With HSE06, we obtain for rhombohedral ordered Cd0.5Zn0.5O (R3m) a theoretical widest gap near the Fermi level of 1.307 eV and a theoretical gap between filled and empty levels of 1.307 eV.
With HSE06, we obtain for cubic Al1 Au2 Zr1(110) (Fm-3m) (slab thickness = 9.3 Å) (remark: doubtful: it includes the strain energy of another functional's geometry) a surface energy of 1.4 J/m².
With PBEsol, we obtain for a (110) film of RhNiAl2 (about 12 Å thick) a work function of 4.9 eV.
Calculations on Si_O (next to 2 Mo and 2 Ni) in hexagonal Mo3 Ni2 O8 (P63mc) (site fraction 1/16) with r2SCAN+rVV10 yield a theoretical widest gap near the Fermi level of 0.282 eV and a theoretical gap between filled and empty levels of 0.282 eV. In experiments on undoped Mo3 Ni2 O8 (polar hexagonal A2Mo3O8 (kamiokite type), P63mc), the band gap is 1.7 eV (single crystal, optical transmittance).
With mBEEF, we obtain for cubic Co1 Ga1 Mo1(110) (F-43m) (slab thickness = 9.8 Å) a work function of 4.5 eV.
Calculations on tetragonal Au2 Ga1 La1 Sn1(100) (P4/nmm) (slab thickness = 9.1 Å) with r2SCAN+SOC yield a density of states within about 0.2 eV of the Fermi level of 0.558 states/eV per atom.
With BEEF-vdW, we obtain for monoclinic Ge3 Mo5 (C2/c) a density of states within about 0.4 eV of the Fermi level of 0.733 states/eV per atom.
Calculations on V_Pd^0 (site 4 of 5) in tetragonal Mg1 Mn1 Pd14 (P4/mmm) (32-atom supercell) with PBEsol (remark: doubtful) yield a net spin moment of the cell of 10.27 μB.
Calculations on orthorhombic Ag1 Al2 Si1 Sr1(010) (Imm2) (slab thickness = 4.4 Å) with HSE12s yield a work function of 3.4 eV.
Calculations on P_i^0 in tetragonal Al7 As5 P2 (I-4m2) (70-atom supercell, elemental reference states) with PBEsol+D3(BJ) (remark: doubtful: it includes the strain energy of another functional's geometry) yield a defect formation energy of 2.5 eV.
With HSE06, we obtain for orthorhombic Cd2 Mg1 Te3(110) (Cmc21) (slab thickness = 13.5 Å) a theoretical smallest direct gap of 2.536 eV.
Calculations on Pb_La (site 2 of 2) in rhombohedral La2 Na1 Nb1 O6 (R3) (site fraction 1/6) with HSE06 yield a theoretical widest gap near the Fermi level of 2.937 eV, a theoretical gap between filled and empty levels of 0.966 eV, a net spin moment of the cell of 1 μB and a largest spin moment on one atom of 0.158 μB.